Simulation summary

At the rVV10 level, CCrFe2Sn in P4/mmm, tetragonal (-2% (001) biaxial strain) shows an electronic density of states near the Fermi level (within about 0.2 eV) of 0.875 states/eV per atom, a spin polarization near E_F of -4.92 % and a largest on-site spin moment of 1.067 μ_B.
According to PET-MAD-S 1.6 (machine-learned potential), LuCuMgAs2 in P3m1 has a stiffness matrix element C44 of 41.16 GPa, a Hill-averaged Poisson ratio of 0.226, a longitudinal wave velocity of the polycrystalline aggregate of 4.267 km s⁻¹, a v_t (polycrystal) of 2.540 km s⁻¹ and a Debye temperature from elastic constants of 309.2 K.
At the LDA level, Sr2ZrRuO6 in I4/m (remark: doubtful: it includes the strain energy of another functional's geometry) shows a formation energy per atom of -2.93 eV per atom.
At the HSE06 level, Al5NbNiTa in Pmm2, orthorhombic shows an electronic density of states near the Fermi level (within about 0.2 eV) of 0.483 states/eV per atom.
According to PBEsol, AsS4Sc5 in Immm, orthorhombic has an atomic volume of 17.6 Å^3/atom.
At the GW (G0W0@r²SCAN) level, Ga5N3O3 in Pmm2 (on the lattice of Al5N3O3) shows a computed smallest direct gap of 3.822 eV.
At the PBEsol level, PtNi3Ge4 in Pm (+3% uniaxial strain along [010]) shows an atomic volume of 14.0 Å^3/atom.
At the MACE-MPA-0 (machine-learned potential) level, PuPt2 in Fd-3m shows an atomic volume of 19.3 Å^3/atom. In experiments on it, the volume is 18.53 Å³/atom (diffraction).